Calculated properties

1. monoclinic Sr2MnMgO2Se2 (Cm, monoclinic): HSEsol electron effective mass 0.28 m_e
2. tetragonal zircon BiVO4 (I41/amd), +0.8% biaxial strain in the (001) plane: PBEsol (remark: without LO-TO splitting) highest zone-center phonon 855 cm-1 [observed: unstrained BiVO4 (I41/amd): highest zone-centre phonon = 858 cm⁻¹ (Raman)]
3. rhombohedral indium gallium zinc oxide (InGaZnO4) (R3m, rhombohedral), (11-20) in-plane biaxial strain of -2%: MACE-MPA-0 (machine-learned potential) volume 12.0 Å³/atom
4. trigonal HfSSe (P3m1, trigonal), (0001) in-plane biaxial strain of -0.8%: r2SCAN calculated smallest direct gap 1.316 eV
5. Li2LaAlO4 (I-42m), +2.4% biaxial strain in the (110) plane: PBEsol (remark: without LO-TO splitting) highest zone-center phonon 668 cm-1
6. HfZr3Pd2 (P4mm): HSE06 volume 19.9 Å³/atom
7. MgPd3Pt2 (P-3m1), on the lattice of MgPd3Ag2: PBEsol density of states within about 0.2 eV of the Fermi level 0.895 states/eV per atom
8. orthorhombic Ta3W6NbMo2 (Immm, orthorhombic): r2SCAN+D3(BJ)-ATM+SOC formation energy -0.10 eV/atom
9. monoclinic ScAgSSe (Cm, monoclinic): r2SCAN electron effective mass 0.50 m_e
10. hexagonal Na2LiAs (P6_3/mmc, hexagonal): r2SCAN hole mass (harmonic mean over directions) 0.508 m_e
11. trigonal TaWCSe2 (P3m1, trigonal): rev-vdW-DF2 formation energy -0.56 eV/atom
12. orthorhombic MgHg2Te3 (Imm2, orthorhombic), at p = 4 GPa: DD-RSH-CAM calculated band gap 1.45 eV